compound; symmetry; case; method; remark; result; measured
Co4CuNi8; C2/m; -; r2SCAN+rVV10; -; net spin moment 1.03 μB/atom; -
HgPb7Te8; Pmmm; Sb dopant on a Te site (site 1 of 5), site fraction 1/16; r²SCAN; -; substitutional energy 1.44 eV; -
AuFe2Rh; I4/mmm; (1 0 0) surface plane, 3.8 Å thin film; AM05; -; net spin moment 1.71 μB/atom; -
ordered CdS0.75Te0.25; Cm; (0 1 0) surface plane, 4.2 Å thin film; vdW-DF3-opt1; -; conduction band minimum below the vacuum level 3.86 eV; -
Cd3Pb4S5Te2; P1; neutral missing Pb atom (site 1 of 4), supercell size: 28 atoms; PBEsol; -; "mean outward relaxation of the nearest neighbours around the defect 0.102 Å; maximum host-atom displacement 0.238 Å"; -
TiCrP; P-62m; -; PBEsol; -; B0 222 GPa; -
Au2RuZr; P4/mmm; -; MVS; doubtful; mean density of states in a window of roughly ±0.4 eV centred on EF 0.258 states/eV per atom; -
Al2GaN3; C2/m; -; PBEsol; -; "calculated largest energy gap near the Fermi level 2.767 eV; calculated energy gap between occupied and unoccupied states 2.767 eV"; Al2GaN3 (alloy, P63mc): band gap = 4.87 eV (film, optical transmittance and reflectance)
AlBiO6Sr2; I4/m; (1 0 0) surface plane, 8.3 Å thin film; r²SCAN; -; ionisation energy 5.84 eV; -
PPdSr; P213; -; PBEsol; -; V/N 21.5 Å³ per atom; -
Au3BrCl2Te6; P1; -; PBEsol+D3(BJ); doubtful: it includes the strain energy of another functional's geometry; formation enthalpy -0.19 eV atom⁻¹; -
Au4Cu4Ge; I4/mmm; (0 0 1) surface plane, 3.8 Å thin film; HSE06; -; calculated band gap Eg 0.00 eV; -
Al2GeNi5; C2/m; As dopant on a Ge site, site fraction 1/4; r²SCAN; -; mean density of states in a window of roughly ±0.4 eV centred on EF 0.543 states/eV per atom; -
AgS2Sb; Pnma; (1 0 0) surface plane, 15.4 Å thin film; HISS; -; calculated band gap Eg 1.80 eV; bulk AgS2Sb (phase not stated): band gap = 1.73 eV
Au2V3; I4/mmm; -; HISS; -; mean density of states in a window of roughly ±0.2 eV centred on EF 0.481 states/eV per atom; -
Co4NiSc5; P4/mmm; Ru dopant on a Co site (site 1 of 2), site fraction 1/16; r²SCAN; -; "length of lattice vector a 3.145 Å; unit cell dimension c 15.71 Å; average of the 8 shortest interatomic distances from the doping site 2.735 Å; volume change per atom 0.262 %"; -